At the LDA level, InAlSe3 (#167) shows a calculated electronic band gap of 0.00 eV.
At the GFN1-xTB (tight binding) level, NbWMo2S8 (Cm) (+2.4% uniaxial strain along [010]) shows a strain energy of 4.144 meV/atom and a stress along the uniaxial loading direction (positive for tension) of 3.194 GPa.
At the PBE level, HfZrGeO6 (#156) (remark: without LO-TO splitting) shows a top zone-centre optical mode of 579 cm^-1.
At the PET-MAD-S 1.6 (machine-learned potential) level, In3PSb2 (#119) shows a formation enthalpy of -0.24 eV/atom.
In the lab, AlSb (F-43m) shows a = 6.136 Å (sphalerite, 298 K) and a density of 4.26 g/cm³ (cubic, 298 K). At the PBEsol level, AlSb (aluminum antimonide) (#216) shows a lattice parameter a of 6.168 Å, a density ρ of 4.210 g/cc, a mean nearest-neighbor separation of 2.671 Å, a minimum first-shell coordination distance d_min of Sb of 2.671 Å and a d_max from Sb to its first coordination shell of 2.671 Å.
At the PET-OMAD-S (machine-learned potential) level, Ag2CuClBr2 (P3m1) shows a softest optical mode frequency at q = 0 (negative if unstable) of 10.33 cm^-1.
At the LDA level, MoB (molybdenum monoboride) (#141) (ε_biax = -0.8% in the (001) plane) shows an ε⊥ (normal to the (001) plane) of 0.559 %.
According to PBEsol+D3(BJ), LiInO2 (I41/amd) (at 20 GPa) has an electron effective mass m* of 0.34 m_0.
According to PET-OMat-S (machine-learned potential), AgCuCoSn (#160) has a volume per atom of 15.7 Å^3/atom.
According to PBEsol, NbCoCu (#74) ([001] axis strained uniaxially by +2.4%) has a lattice parameter a of 4.617 Å, a cell parameter along the b axis of 4.821 Å, a c-axis length of 6.917 Å, a density ρ of 9.292 g/cc, a mean nearest-neighbor separation of 2.485 Å and a minimum first-shell coordination distance d_min of Cu of 2.309 Å.
According to HSE06@PBE, InGa3Al4N8 (#6) has a calculated Eg^dir of 3.448 eV.
According to PBE, B2NP (#160) has a formation enthalpy of -0.26 eV/atom.
At the PBEsol level, InGeSbTe4 (#119) (at a pressure of 4 GPa) shows a ΔV/V of -7.135 %.
When BaTiO3 (Pm-3m) is measured, the volume is 12.86 Å³/atom (diffraction). At the LDA level, cubic barium titanate (#221) shows a volume per atom of 12.3 Å^3/atom.
According to PBEsol, ordered Sn0.375Ge0.375Si0.25 (#25) has a formation enthalpy of 0.10 eV/atom.
According to SevenNet-l3i5 (machine-learned potential), Sr2HfZrO6 (#225) has a volume per atom of 14.5 Å^3/atom.
At the PBEsol level, LaLuO3 (C2/m) shows a volume per atom of 14.4 Å^3/atom.
In experiments on Se (P3121), the volume is 26.10 Å³/atom (diffraction). According to MACE-MPA-0 (machine-learned potential), trigonal Se (P3121) has a volume per atom of 32.1 Å^3/atom.
Experiment gives SnSSe (alloy, P-3m1) a band gap of 1.59 eV (nanostructure, diffuse reflectance). According to PBE+D3(BJ), SnSSe (#186) (ε_biax = -1.5% in the (0001) plane) has a calculated electronic band gap of 0.52 eV.
In experiments on BP (F-43m), the volume is 11.77 Å³/atom (diffraction). According to optB88-vdW, BP (Fm-3m) has a volume per atom of 10.3 Å^3/atom.
According to rSCAN, PbNbO3 (#221) has a volume per atom of 13.3 Å^3/atom.
According to HSE06, Pb2ZrTiO6 (PZT 50/50) (#87) (ε_biax = +3% in the (001) plane) has a calculated electronic band gap of 3.38 eV.
According to revTPSS, PbSi3CGe3 (Pmm2) has a mean density of states in a window of roughly ±0.2 eV centred on EF of 0.209 states/eV per atom.
At the HSE06 level, GdGa2AlO6 (#146) ([0001] axis strained uniaxially by +1.5%) shows a calculated electronic band gap of 5.05 eV.